DFT results

According to DFT-LDA, orthorhombic SnGe9 (space group No. 44) (uniaxially strained by +2.25% along [100], zero transverse strain) has a density of states within about 0.2 eV of the Fermi level of 0.036 states/eV per atom.

At the DFT-LDA level, orthorhombic TaWCr2P4 (space group No. 38) (under 3 GPa pressure) shows a density of states within about 0.2 eV of the Fermi level of 0.438 states/eV per atom.

According to DFT-LDA, cubic ThSi2 (space group No. 225) has a density of states within about 0.2 eV of the Fermi level of 0.749 states/eV per atom and an energy relative to the I41/amd structure of 868.3 meV/atom.

At the PBE+D3(BJ) level, TaMoS3Se (space group P3m1) shows a density of states within about 0.2 eV of the Fermi level of 0.427 states/eV per atom.

At the WC level, orthorhombic TaNbAsP (space group No. 44) shows a density of states within about 0.2 eV of the Fermi level of 0.177 states/eV per atom.

At the WC level, L12-ordered CoPd3 (under 4 GPa pressure) shows a density of states within about 0.2 eV of the Fermi level of 1.506 states/eV per atom, a mean Fermi velocity of 2.619 10⁵ m/s, a spin polarisation near the Fermi level of -62.80 % and a largest spin moment on one atom of 2.008 μB. In experiments on CoPd3 (alloy, Fm-3m) at ambient pressure, the ordered moment is 2 μB (for Co, neutron diffuse scattering).

At the PW91 level, cubic Ag2NiSn (space group No. 216) (in the Cu2NiSn lattice) shows a density of states within about 0.2 eV of the Fermi level of 0.318 states/eV per atom, a mean Fermi velocity of 10.13 10⁵ m/s and a largest spin moment on one atom of 0.000 μB.

At the PBEsol+D3(BJ) level, Na2InAl (space group F-43m) (on the lattice of Na2InGa) shows a density of states within about 0.2 eV of the Fermi level of 0.156 states/eV per atom and a mean Fermi velocity of 6.190 10⁵ m/s.

According to DFT (PBE), SnNb2CGe2 (space group I-4m2) (remark: doubtful) has a density of states within about 0.2 eV of the Fermi level of 0.453 states/eV per atom.

According to r2SCAN meta-GGA, trigonal CuInO2 (space group No. 156) (under 4 GPa pressure) has a density of states within about 0.2 eV of the Fermi level of 0.412 states/eV per atom and a mean Fermi velocity of 1.936 10⁵ m/s.

According to optB88-vdW, rhombohedral In2NAs (space group No. 160) ((11-20) plane strained biaxially by +3%, remaining dimensions unchanged) has a density of states within about 0.2 eV of the Fermi level of 0.228 states/eV per atom.

At the DFT-LDA level, α-Ta (ε_biax = +1.5% in the (110) plane) shows a density of states within about 0.2 eV of the Fermi level of 1.415 states/eV per atom and a mean Fermi velocity of 5.728 10⁵ m/s.

According to DFT (PBE), BaMnPAs (space group I4/mmm) (+1.6% biaxial strain in the (110) plane) (remark: doubtful) has a density of states within about 0.2 eV of the Fermi level of 0.268 states/eV per atom.

At the DFT (PBEsol) level, monoclinic Hf2Zr2AuCu (space group No. 12) shows a density of states within about 0.2 eV of the Fermi level of 0.557 states/eV per atom.

According to DFT-LDA, cubic GaSb (space group No. 221) (in the InSb lattice) has a density of states within about 0.2 eV of the Fermi level of 0.592 states/eV per atom.

At the AM05 level, L12 Cu3Ag (ε_biax = -2% in the (001) plane) shows a density of states within about 0.2 eV of the Fermi level of 0.270 states/eV per atom, an energy relative to the unstrained cell of 5.006 meV/atom and a mean in-plane stress, positive in tension of -2.990 GPa.

According to rev-vdW-DF2, monoclinic Ir2PdNiSi4 (space group No. 6) (under +3% shear between [100] and [010]) has a density of states within about 0.2 eV of the Fermi level of 0.269 states/eV per atom.

According to DFT (PBE), PtGe3Se3Te (space group P4/mmm) (remark: doubtful) has a density of states within about 0.2 eV of the Fermi level of 0.246 states/eV per atom.

According to DFT (PBEsol), InGaNSb (space group P3m1) (+1% biaxial strain in the (0001) plane, other dimensions held) has a density of states within about 0.2 eV of the Fermi level of 0.212 states/eV per atom, an energy relative to the unstrained cell of 1.961 meV/atom and a mean in-plane stress, positive in tension of 1.547 GPa.

According to DFT-LDA, CsMn2P2 (space group I4/mmm) has a density of states within about 0.2 eV of the Fermi level of 0.629 states/eV per atom, a spin polarisation near the Fermi level of -65.77 % and a largest spin moment on one atom of 1.942 μB. In the lab, it shows an ordered moment of 2.94 μB (for Mn, at 3.5 K, by neutron diffraction, on a powder).

At the DFT-LDA level, 3R-NbS2 (under +2.25% shear between [0001] and [11-20]) shows a density of states within about 0.2 eV of the Fermi level of 0.842 states/eV per atom, a mean Fermi velocity of 2.643 10⁵ m/s, an energy relative to the unstrained cell of 0.332 meV/atom and a shear stress of 0.279 GPa.

At the LDA (VWN) level, tetragonal CdHgTe2 (space group No. 123) shows a density of states within about 0.2 eV of the Fermi level of 0.507 states/eV per atom and a mean Fermi velocity of 6.551 10⁵ m/s.

According to DFT (PBE), W2CuAl5 (space group P4/mmm) (+0.8% uniaxial strain along [100]) has a density of states within about 0.2 eV of the Fermi level of 0.119 states/eV per atom, an energy relative to the unstrained cell of 0.521 meV/atom and a uniaxial stress, positive in tension of 1.437 GPa.

At the DFT (PBE) level, tetragonal SrCa6Ge (space group No. 123) (remark: doubtful: the k-mesh, or the interpolation on it, may be too coarse) shows a density of states within about 0.2 eV of the Fermi level of 0.823 states/eV per atom.